* CsPt<sub>2</sub>O<sub>3</sub> [No. 164]: DFT-HSE06 theoretical min. direct gap 2.64 eV
* SrCaZnN<sub>2</sub> [No. 107]: r2SCANh theoretical min. direct gap 1.79 eV, density 4.19 g/cm³
* BaZnGe<sub>2</sub>Se<sub>6</sub> [No. 144], NM calculation: HSEsol theoretical min. direct gap 2.30 eV, density 5.21 g/cm³
* 2H-MoS2 [P63/mmc]: r2SCAN+rVV10 theoretical min. direct gap 1.74 eV
* Li<sub>2</sub>Yb<sub>8</sub>O<sub>9</sub> [No. 162]: DFT-HSE06 theoretical min. direct gap 1.02 eV
* BeP<sub>2</sub>O<sub>5</sub>F<sub>2</sub> [No. 199]: DFT-HSE06 theoretical min. direct gap 8.50 eV
* ordered Na<sub>0.5</sub>Li<sub>0.5</sub>Sb<sub>2</sub> [No. 12]: DFT-HSE06 theoretical min. direct gap 0.59 eV, theoretical E<sub>g</sub> (with SOC) 0.46 eV, density 4.75 g/cm³, energy relative to competing phases 54 meV/atom
* CsTlTe<sub>2</sub> [No. 119]: DFT-HSE06 theoretical min. direct gap 0.73 eV
* K<sub>2</sub>CoO<sub>3</sub> [No. 64]: r2SCAN+U theoretical min. direct gap 1.82 eV
* SnO<sub>2</sub> [No. 44]: DFT-r2SCAN theoretical min. direct gap 1.14 eV [expt.: SnO2 (rutile, P42/mnm): band gap 3.6 eV (single crystal)]
* CsAu<sub>3</sub>Tl<sub>2</sub>As<sub>2</sub> [No. 166]: DFT-HSE06 theoretical min. direct gap 1.07 eV
* Rb<sub>2</sub>NaInP<sub>2</sub> [No. 72]: DFT-HSE06 theoretical min. direct gap 1.76 eV, density 3.50 g/cm³, energy relative to competing phases -73 meV/atom
* Tl<sub>4</sub>V<sub>2</sub>O<sub>7</sub> [No. 164]: DFT-HSE06 theoretical min. direct gap 3.29 eV
* ThHfTe5 [P21/m]: DFT-HSE06 theoretical min. direct gap 1.04 eV
* LaAuO<sub>3</sub> [No. 12]: DFT-HSE06 theoretical min. direct gap 3.65 eV, density 8.35 g/cm³, energy relative to competing phases 30 meV/atom
* Ba<sub>3</sub>ScS<sub>4</sub>Cl [No. 140]: DFT-r2SCAN theoretical min. direct gap 2.94 eV
* HgZr<sub>2</sub>O<sub>4</sub>F<sub>2</sub> [No. 12]: r2SCANh theoretical min. direct gap 4.99 eV, density 6.16 g/cm³, energy relative to competing phases 18 meV/atom
* CaCu<sub>2</sub>MnO<sub>6</sub> [No. 12]: r2SCAN+U theoretical min. direct gap 1.14 eV
* K<sub>2</sub>GeH<sub>6</sub> [No. 225]: DFT-HSE06 theoretical min. direct gap 2.44 eV
* Fe3O4 [C2/m]: r2SCAN+U theoretical min. direct gap 0.45 eV
* Li2GaAlO4 [Pmn21]: DFT-HSE06 theoretical min. direct gap 5.74 eV
* plumboselite (Pb<sub>3</sub>O<sub>2</sub>(SeO<sub>3</sub>)): DFT-HSE06 theoretical min. direct gap 3.58 eV
* Li<sub>2</sub>ZnO<sub>2</sub> [No. 8]: DFT-HSE06 theoretical min. direct gap 4.08 eV, density 3.76 g/cm³, energy relative to competing phases 43 meV/atom
* Cs<sub>2</sub>Mn<sub>4</sub>SnTe<sub>3</sub> [No. 38]: DFT-r2SCAN theoretical min. direct gap 0.91 eV
* Cs3PO3S [Pnma]: DFT-r2SCAN theoretical min. direct gap 4.37 eV
* YNbO<sub>4</sub> [No. 141]: DFT-HSE06 theoretical min. direct gap 5.69 eV [expt.: YNbO4 (monoclinic fergusonite, C2/c): band gap 4.56 eV (powder, 300 K, diffuse reflectance)]
* CsLuHf<sub>2</sub>O<sub>6</sub> [No. 2]: DFT-HSE06 theoretical min. direct gap 6.38 eV
* HfGeO4 [I41/amd]: DFT-PBE theoretical min. direct gap 4.06 eV
* Li<sub>4</sub>SrP<sub>2</sub> [No. 166]: r2SCAN+rVV10 theoretical min. direct gap 2.20 eV
* Tl<sub>2</sub>Ag<sub>2</sub>SiS<sub>4</sub> [No. 70]: DFT-HSE06 theoretical min. direct gap 2.09 eV
* LiVSi<sub>2</sub>O<sub>6</sub> [No. 15]: r2SCANh theoretical min. direct gap 2.61 eV, density 3.39 g/cm³
* ScF<sub>3</sub> [No. 164]: DFT-HSE06 theoretical min. direct gap 8.23 eV